DFT results

Within r2SCAN meta-GGA, Rh₂PdZn₃ [P4/mmm] (+0.5% biaxial strain in the (100) plane) is found to have a cell length c of 9.022 angstrom, a calculated density of 10.40 g/cm³, a mean nearest-neighbour (NN) spacing of 2.585 angstrom, a distance from palladium to the closest atom in its first coordination shell of 2.636 angstrom, a maximum distance from Pd to its first-shell neighbors of 2.636 angstrom and a (100) out-of-plane strain of -0.602 %.

Within r2SCAN meta-GGA, Te₂SeSO₈ [Cm] (remark: doubtful: two programs disagree under PBEsol) is found to have a cell length c of 4.467 angstrom.

AuP [Imma] was studied in DFT (PBEsol) (remark: doubtful), where its cell length c equals 5.447 angstrom.

Within HSE06 hybrid DFT, Mg₂Cd₃SeTe₄ [R3m] (+2.4% biaxial strain in the (10-10) plane) is found to have a cell length c of 56.92 angstrom, a calculated density of 4.743 g/cm³, a mean nearest-neighbour (NN) spacing of 2.768 angstrom, a distance from cadmium to the closest atom in its first coordination shell of 2.735 angstrom, a maximum distance from Cd to its first-shell neighbors of 2.873 angstrom and a (101̄0) out-of-plane strain of -2.245 %.

Measurements on unstrained YSi2 (alpha-ThSi2 type, I41/amd) find a = 4.04, c = 13.42 Å. Measurements on unstrained YSi2 (tetragonal, I41/amd) find a density of 4.39 g/cm³ (theoretical density). Within r2SCAN meta-GGA, ThSi2-type YSi2 [I41/amd] (-1.5% uniaxial strain along [100]) is found to have a cell length c of 14.69 angstrom, a calculated density of 4.191 g/cm³, a mean nearest-neighbour (NN) spacing of 2.579 angstrom, a distance from silicon to the closest atom in its first coordination shell of 2.344 angstrom, a maximum distance from Si to its first-shell neighbors of 2.408 angstrom and a mean strain normal to the load axis of 0.703 %.

Within r2SCAN meta-GGA, ordered Ga₀.₅Al₀.₅N [P3m1] (+2.4% biaxial strain in the (10-10) plane) is found to have a cell length c of 5.219 angstrom, a calculated density of 4.587 g/cm³, a mean nearest-neighbour (NN) spacing of 1.922 angstrom, a distance from gallium to the closest atom in its first coordination shell of 1.946 angstrom, a maximum distance from Ga to its first-shell neighbors of 1.999 angstrom and a (101̄0) out-of-plane strain of -1.395 %.

Ag₂HgGeTe₄ [I4̄2m] (+0.5% biaxial strain in the (100) plane) was studied in r2SCAN meta-GGA, where its cell length c equals 12.77 angstrom, its calculated density equals 6.405 g/cm³, its mean nearest-neighbour (NN) spacing equals 2.697 angstrom, its distance from silver to the closest atom in its first coordination shell equals 2.769 angstrom, its maximum distance from Ag to its first-shell neighbors equals 2.770 angstrom and its (100) out-of-plane strain equals -0.704 %.

ordered ZnGa₀.₅Al₀.₅ [C2/m] was studied in r2SCAN meta-GGA (remark: doubtful), where its cell length c equals 4.801 angstrom.

Within r2SCAN meta-GGA, Ca3S2Se [P-3m1] (-1.2% biaxial strain in the (10-10) plane) is found to have a cell length c of 9.903 angstrom, a calculated density of 3.064 g/cm³, a mean nearest-neighbour (NN) spacing of 2.858 angstrom, a distance from selenium to the closest atom in its first coordination shell of 2.917 angstrom, a maximum distance from Se to its first-shell neighbors of 2.932 angstrom and a (101̄0) out-of-plane strain of 0.748 %.

Within r2SCAN meta-GGA, Cs2WO2S2 [C2/c] (remark: doubtful: two programs disagree under PBEsol) is found to have a cell length c of 10.23 angstrom.

Within r2SCAN+D3(BJ), CaMn2O8 [P-3m1] (remark: doubtful) is found to have a cell length c of 4.993 angstrom.

BaMgS₂O₈ [R3̄] (+2.4% biaxial strain in the (10-10) plane) was studied in r2SCAN meta-GGA, where its cell length c equals 22.49 angstrom, its calculated density equals 3.726 g/cm³, its mean nearest-neighbour (NN) spacing equals 1.644 angstrom, its distance from barium to the closest atom in its first coordination shell equals 2.856 angstrom, its maximum distance from Ba to its first-shell neighbors equals 3.146 angstrom and its (101̄0) out-of-plane strain equals -1.367 %.

Within DFT (PBEsol), ordered In₀.₅Ga₀.₅Te [I4/mcm] (-0.5% uniaxial strain along [100]) is found to have a cell length c of 6.684 angstrom, a calculated density of 6.422 g/cm³, a mean nearest-neighbour (NN) spacing of 2.827 angstrom, a distance from gallium to the closest atom in its first coordination shell of 2.655 angstrom, a maximum distance from Ga to its first-shell neighbors of 2.655 angstrom and a mean strain normal to the load axis of 0.118 %.

In the lab, unstrained LiTaO3 (R3c) shows a = 5.148, c = 13.767 Å (single crystal, single-crystal XRD) and a density of 7.4564 g/cm³ (single crystal). Within r2SCAN meta-GGA, ferroelectric LiTaO₃ [R3c] (+1.6% biaxial strain in the (10-10) plane) is found to have a cell length c of 14.02 angstrom, a calculated density of 7.282 g/cm³, a mean nearest-neighbour (NN) spacing of 1.937 angstrom, a distance from oxygen to the closest atom in its first coordination shell of 1.904 angstrom, a maximum distance from O to its first-shell neighbors of 2.308 angstrom and a (101̄0) out-of-plane strain of -0.854 %.

Within r2SCAN meta-GGA, CsRbAuF6 [Cm] (+3% biaxial strain in the (010) plane) (remark: doubtful: two programs disagree under PBEsol) is found to have a cell length c of 5.064 angstrom, a distance from rubidium to the closest atom in its first coordination shell of 2.968 angstrom and a maximum distance from Rb to its first-shell neighbors of 3.253 angstrom.

Within r2SCAN meta-GGA, YRh₂NiB [P4/mmm] (+2% uniaxial strain along [100]) is found to have a cell length c of 3.954 angstrom, a calculated density of 8.629 g/cm³, a mean nearest-neighbour (NN) spacing of 2.207 angstrom, a distance from yttrium to the closest atom in its first coordination shell of 2.869 angstrom, a maximum distance from Y to its first-shell neighbors of 2.977 angstrom and a mean strain normal to the load axis of -0.496 %.

Measurements on unstrained BaO2 (CaC2 type, I4/mmm) find c = 6.841 Å. CaC2-type BaO₂ (+0.75% uniaxial strain along [110]) was studied in HSE06 hybrid DFT (remark: doubtful: two programs disagree under PBEsol), where its cell length c equals 6.848 angstrom.

BeTe [R3̄m] was studied in r2SCAN+D3(BJ) (remark: doubtful: two programs disagree under rev-vdW-DF2), where its cell length c equals 20.82 angstrom.

ordered CuS₀.₅Te₀.₅ [P4̄m2] (+1.6% biaxial strain in the (100) plane) was studied in r2SCAN meta-GGA, where its cell length c equals 5.778 angstrom, its calculated density equals 5.697 g/cm³, its mean nearest-neighbour (NN) spacing equals 2.317 angstrom, its distance from sulfur to the closest atom in its first coordination shell equals 2.237 angstrom, its maximum distance from S to its first-shell neighbors equals 2.237 angstrom and its (100) out-of-plane strain equals -1.950 %.

Within r2SCAN meta-GGA, CsCl₂ [I4/mmm] (-1.5% uniaxial strain along [100]) is found to have a cell length c of 20.75 angstrom, a calculated density of 2.879 g/cm³, a mean nearest-neighbour (NN) spacing of 2.792 angstrom, a distance from chlorine to the closest atom in its first coordination shell of 2.173 angstrom, a maximum distance from Cl to its first-shell neighbors of 2.751 angstrom and a mean strain normal to the load axis of 0.432 %.

In₄AlPAs₄ [R3m] (-2% uniaxial strain along [11-20]) was studied in HSE06 hybrid DFT, where its cell length c equals 52.01 angstrom, its calculated density equals 5.120 g/cm³, its mean nearest-neighbour (NN) spacing equals 2.551 angstrom, its distance from aluminum to the closest atom in its first coordination shell equals 2.453 angstrom, its maximum distance from Al to its first-shell neighbors equals 2.549 angstrom and its mean strain normal to the load axis equals 0.518 %.

Within HSE06+D3, P₂O₃ [R3m] (remark: doubtful: two programs disagree under rev-vdW-DF2) is found to have a cell length c of 12.38 angstrom.

Within r2SCAN meta-GGA, InAl2N3 [P3m1] (+0.75% biaxial strain in the (10-10) plane) is found to have a cell length c of 16.05 angstrom, a calculated density of 4.793 g/cm³, a mean nearest-neighbour (NN) spacing of 1.927 angstrom, a distance from indium to the closest atom in its first coordination shell of 2.082 angstrom, a maximum distance from In to its first-shell neighbors of 2.200 angstrom and a (101̄0) out-of-plane strain of -0.517 %.

Within r2SCAN meta-GGA, NH₄At [Imm2] (+2% biaxial strain in the (001) plane) (remark: doubtful: two programs disagree under PBEsol) is found to have a cell length c of 5.077 angstrom.

Within HSE06 hybrid DFT, KZnSb [P-6m2] (remark: doubtful: two programs disagree under PBEsol) is found to have a cell length c of 5.420 angstrom.

tetragonal perovskite SnTiO₃ was studied in r2SCAN meta-GGA (remark: doubtful: two programs disagree under PBEsol), where its cell length c equals 4.548 angstrom.

Within r2SCAN meta-GGA, Mg3Zn2Se2Te3 [Imm2] (remark: doubtful: two programs disagree under PBEsol) is found to have a cell length c of 30.78 angstrom.

In the lab, unstrained YCuO2 (P63/mmc) shows a = 3.522, c = 11.42 Å (powder). Within r2SCAN meta-GGA, 2H-YCuO₂ [P6₃/mmc] (+0.8% biaxial strain in the (10-10) plane) is found to have a cell length c of 11.46 angstrom, a calculated density of 4.945 g/cm³, a mean nearest-neighbour (NN) spacing of 1.940 angstrom, a distance from yttrium to the closest atom in its first coordination shell of 2.282 angstrom, a maximum distance from Y to its first-shell neighbors of 2.293 angstrom and a (101̄0) out-of-plane strain of -0.669 %.

As measured, unstrained NaCuC2 (P4/mmm) has c = 4.96 Å (X-ray powder diffraction). Within r2SCAN meta-GGA, NaCuC₂ [P4/mmm] (-0.5% uniaxial strain along [100]) is found to have a cell length c of 4.913 angstrom, a calculated density of 2.702 g/cm³, a mean nearest-neighbour (NN) spacing of 1.756 angstrom, a distance from carbon to the closest atom in its first coordination shell of 1.244 angstrom, a maximum distance from C to its first-shell neighbors of 1.244 angstrom and a mean strain normal to the load axis of 0.081 %.

Experimentally, unstrained WS2 (C7, P63/mmc) has a density of 7.5 g/cm³. Experimentally, unstrained WS2 (tungstenite, P63/mmc) has a = 3.154, c = 12.362 Å. Within r2SCAN+D3(BJ), 2H-WS₂ [P6₃/mmc] (+2.25% uniaxial strain along [11-20]) is found to have a cell length c of 12.36 angstrom, a calculated density of 7.535 g/cm³, a mean nearest-neighbour (NN) spacing of 2.398 angstrom, a distance from sulfur to the closest atom in its first coordination shell of 2.398 angstrom, a maximum distance from S to its first-shell neighbors of 2.418 angstrom and a mean strain normal to the load axis of -0.422 %.

Cs₂K₂OI₂ [I4/mmm] was studied in HSE06 hybrid DFT (remark: doubtful: two programs disagree under PBEsol), where its cell length c equals 18.95 angstrom.

YPd₂Al₃ [P6/mmm] (+3% biaxial strain in the (10-10) plane) was studied in r2SCAN meta-GGA, where its cell length c equals 4.330 angstrom, its calculated density equals 5.835 g/cm³, its mean nearest-neighbour (NN) spacing equals 2.716 angstrom, its distance from aluminum to the closest atom in its first coordination shell equals 2.646 angstrom, its maximum distance from Al to its first-shell neighbors equals 2.761 angstrom and its (101̄0) out-of-plane strain equals -1.920 %.